First-principles data

Formula & Space group & Case & Functional & Average volume per atom [Å³ per atom] & measured \\
\hline
Lu₂PdAg & #123 & - & HSE06 & 21.6 & - \\
Ca₂ZrSnN₄ & #10 & external pressure of 4 GPa & LDA & 12.4 & - \\
Ti2GeSi & Amm2 & - & AM05 & 16.8 & - \\
TiZrSb & I4/mmm & - & HSE06 & 20.7 & - \\
Sr2IrCuN2 & Pmmm & - & PBEsol & 17.5 & - \\
Au6Cu & P4/mmm & - & HSE06 & 18.3 & - \\
Ti & #191 & -1.5% [0001] uniaxial strain & r2SCAN & 16.8 & unstrained Ti (P63/mmc): volume 17.64 Å³/atom (diffraction) \\
monoclinic InTaO₄ & - & - & AM05 & 12.1 & volume 11.98 Å³/atom (diffraction) \\
3R-WS₂ & - & external pressure of 1 GPa & rev-vdW-DF2 & 17.6 & WS2 (R3m) at ambient pressure: volume 17.74 Å³/atom (diffraction) \\
VFe4AlSi2 & R-3m & -0.75% biaxial strain in the (10-10) plane & SevenNet-l3i5 (machine-learned potential) & 11.0 & - \\
Mg₂CdHg₄S₇ & #160 & - & r2SCAN+D4+SOC & 24.5 & - \\
Ru₃Sb & #194 & - & PBEsol & 14.9 & - \\
SrSc₂O₄ & #63 & - & PBEsol & 12.4 & - \\
inverse Heusler Mn₂RuSn & #216 & (111) in-plane biaxial strain of -1.5% & SevenNet-l3i5 (machine-learned potential) & 15.3 & - \\
SrCaY₂Au₄Zn₄ & #12 & (001) in-plane biaxial strain of +2.4% & HISS & 23.3 & - \\
AuCl & I41/amd & - & r2SCAN & 25.7 & - \\
Ba₃STe₂ & #139 & - & PBEsol & 38.6 & - \\
Cd₃ZnSe₃Te & #8 & -0.75% [100] uniaxial strain & r2SCAN & 28.7 & - \\
Ga₄Si & #87 & - & PBEsol & 17.1 & - \\
Ti₄AuSiC₂ & #187 & - & PBEsol & 13.1 & - \\
LaNiSn₂Ge & #107 & - & MACE-MPA-0 (machine-learned potential) & 22.6 & - \\
Ge2Si3C3 & P3m1 & - & GFN1-xTB (tight binding) & 14.0 & - \\
YGaSe3 & R3m & - & rev-vdW-DF2 & 26.3 & - \\
Au₂CdGeTe₄ & #82 & - & HSE06 & 31.6 & - \\
Sc4HfZrCo6 & I4/mmm & - & r2SCAN+rVV10 & 15.6 & - \\
Ca2Mn2Ge2C & C2/m & - & PET-OMat-S (machine-learned potential) & 17.3 & - \\
RbLi₂SbBr₆ & #148 & - & MS2 & 34.3 & - \\
ZrPd₃Au₂ & #65 & (001) in-plane biaxial strain of -1% & MACE-MPA-0 (machine-learned potential) & 16.8 & - \\
Al₃BN₂Sb₂ & #156 & - & PBEsol & 16.0 & - \\
CaAg₃Al₂ & #65 & - & PBEsol & 19.1 & - \\
Zr2CdZn6 & P6/mmm & - & PET-OMAD-S (machine-learned potential) & 16.4 & - \\
Mg₂Hf₂Ti & #139 & - & HSE06 & 21.5 & - \\